First-principles data

Compound  Symmetry  System  Functional  Remark  Result  lab value
barium calcium hafnium oxide (Ba₂CaHf₃O₉)  Cmmm, orthorhombic  -  MACE-MPA-0 (machine-learned potential)  without LO-TO splitting  highest-frequency Γ mode without LO–TO splitting 791 1/cm  -
zinc-blende CdSe  F-43m  -  Stillinger-Weber (force field)  -  bulk elastic modulus 54 GPa  CdSe (P63mc): bulk modulus 55 GPa
PdPt₅GeSi₅  Pm, monoclinic  -  DFT-PBE  -  mean Pd-site bond distance (CN = 6) 2.553 Å  -
cesium hexachlororhenate  Fm3̄m, cubic  -  DFT-PBEsol  -  density 4.145 g/cm3; ⟨d_NN⟩ 2.635 Å; a-axis length 10.21 Å; mean Cs-site bond distance (CN = 12) 3.616 Å  a = 10.258 Å (290 K, powder X-ray diffraction)
hcp Pd  P63/mmc  -  rev-vdW-DF2  -  frequency of the lowest Γ-point optical mode (negative values denote imaginary frequencies) 80.34 1/cm  -
strontium iron zirconium oxide (SrFe₂ZrO₆)  P4/mmm, tetragonal  -  DFT-HSE06  -  highest spin moment of any atom 3.936 Bohr magnetons  -
Y-Mg compound YMg₂  P6/mmm, hexagonal  -  DFT-PBE  -  density of states at the Fermi energy 0.705 states/eV per atom; mean magnitude of the group velocity on the Fermi surface 4.553 10⁵ m/s  -
RbGeBrI2  Cm  +2.4% uniaxial strain along [001]  PBE+D3(BJ)  -  computed band gap 0.85 eV  -
Pb2SbPO6  Fm-3m  -  DFT-PBE  -  electron effective mass m* 0.34 m_0  -
Ta₄CN  P31m, trigonal  -  PET-MAD-S 1.6 (machine-learned potential)  -  average volume per atom 13.5 Å3/atom  -
indium gallium aluminum oxide (InGaAl₂O₆)  Cm, monoclinic  biaxial ε_∥ = -3%, (100) plane  DFT-PBE  -  strain energy per atom 17.33 meV per atom; half-trace of the in-plane stress tensor (compression negative) -8.296 GPa  -
Cd2SbI  P4/mmm  -  PET-MAD-S 1.6 (machine-learned potential)  -  modulus of rigidity (Hill average) 13.86 GPa; VRH-averaged elastic modulus E 37.22 GPa; C11 51.38 GPa; C12 48.77 GPa; C13 18.21 GPa; C33 82.05 GPa  -
copper  -  -  SevenNet-l3i5 (machine-learned potential)  -  average volume per atom 11.8 Å3/atom  volume 11.83 Å³/atom (diffraction)
ordered Hf₀.₅Zr₀.₅O₂  P2₁/m, monoclinic  biaxial ε_∥ = -1%, (010) plane  DFT-PBE  doubtful: the differences between the cells may be largely numerical noise or rounding  hole effective mass (harmonic mean over directions) 1.742 m_0  -
LiHgB₂C₂  P3̄m1, trigonal  -  MACE-MPA-0 (machine-learned potential)  doubtful: it relaxed to a cell whose proportions differ from the given one's by over 8%  C44 1.68 GPa  -
Nb₂Mo₂S₃Se₅  P3m1, trigonal  -  optB86b-vdW  doubtful  density of electronic states g(E) within roughly 0.4 eV on either side of the Fermi level 0.374 states/eV per atom  -
In₄PAsSb₂  I4̄, tetragonal  -  DFT (LDA)  -  average volume per atom 29.7 Å3/atom  -
nickel  -  -  DFT-PBEsol  -  average volume per atom 10.4 Å3/atom  volume 10.94 Å³/atom (293 K, diffraction)
Mg6CdSn  P4/mmm  -  DFT-PBE  -  density of electronic states g(E) within roughly 0.2 eV on either side of the Fermi level 0.428 states/eV per atom  -
Ba3Ti2PbO9  Amm2  -  DFT-r2SCAN  -  hole effective mass (harmonic mean over directions) 1.511 m_0  -
cobalt nickel germanide (CoNi₃Ge₄)  Pm, monoclinic  -  WC  -  computed band gap 0.00 eV  -
Ruddlesden-Popper strontium orthostannate  I4/mmm, tetragonal  +1.6% biaxial (110) strain at constant perpendicular cell length  mBJ  doubtful  hole effective mass (harmonic mean over directions) 1.797 m_0  -
Cs₄NiAs₂Cl₁₂  R3̄m, rhombohedral  -  DFT (LDA)  -  magnetic moment 0.11 μ_B/atom  -
TiCo₆Ge₃Si₃  P3m1, trigonal  -  PET-OMat-S (machine-learned potential)  -  ΔE_f -0.42 eV/atom  -
Ag-In compound AgIn  P4/mmm, tetragonal  biaxial ε_∥ = +3%, (110) plane  SevenNet-l3i5 (machine-learned potential)  doubtful: it relaxed to a cell whose proportions differ from the given one's by over 8%  strain energy per atom 4.108 meV per atom; half-trace of the in-plane stress tensor (compression negative) 1.032 GPa  -
ordered W₀.₅Mo₀.₅O₃  -  freestanding sheet  DFT-PBEsol  doubtful  E_vac − E_VBM 8.74 eV  -
GeHfO₄  P4̄2₁m, tetragonal  -  DFT-r2SCAN  -  electron effective mass m* 0.48 m_0  -
Nb4VN5  C2/m  -  PET-OMat-S (machine-learned potential)  not the ground state  bulk elastic modulus 268 GPa  -
barium strontium zirconium oxide (BaSrZr₂O₆)  Pmm2, orthorhombic  -1.5% [001] uniaxial strain  DFT (LDA)  doubtful  hole effective mass (harmonic mean over directions) 1.232 m_0  -
zinc-blende manganese mononitride  -  biaxial ε_∥ = -1%, (110) plane  DFT-PBEsol  -  average volume per atom 9.3 Å3/atom  -
tungsten palladium germanide (WPdGe)  P6̄2m, hexagonal  -  SevenNet-0 (machine-learned potential)  -  frequency of the lowest Γ-point optical mode (negative values denote imaginary frequencies) -80.94 1/cm  -
AlGa3O6  R3  -2% biaxial strain in the (0001) plane  PET-OMAD-S (machine-learned potential)  -  strain energy per atom 11.12 meV per atom; half-trace of the in-plane stress tensor (compression negative) -9.571 GPa  -